Simulation summary

| formula | symmetry | experiment | functional | atomic volume [Å3/atom] |
|---|---|---|---|---|
| Ag7SnTe6 | R3 | - | r2SCAN+rVV10 | 26.2 |
| ZnAl2Se4 | Pm | ZnAl2Se4 (I-4): volume 23.58 Å³/atom (diffraction) | r2SCAN+rVV10 | 23.9 |
| Ce4S3Cl | #65 | - | r²SCAN | 24.4 |
| Rb2Ca2O3 | #14 | - | r²SCAN | 20.7 |
| beta-AgCuPO4 | - | volume 12.03 Å³/atom (diffraction) | r²SCAN | 12.1 |
| Cr3N2 | #139 | - | r²SCAN | 9.9 |
| Mn2SiO5 | #58 | - | r2SCAN+U | 12.2 |
| MoP3O9 | #9 | - | r2SCAN+U | 13.3 |
| Mg5In4Bi | #123 | - | r²SCAN | 23.8 |
| Fe4Ni3Pt | Pmma | - | r²SCAN | 11.9 |
| Sc6Si2AsSe3 | C2/m | - | r²SCAN | 20.6 |
| Pd8CuP2 | C2/m | - | r²SCAN | 14.6 |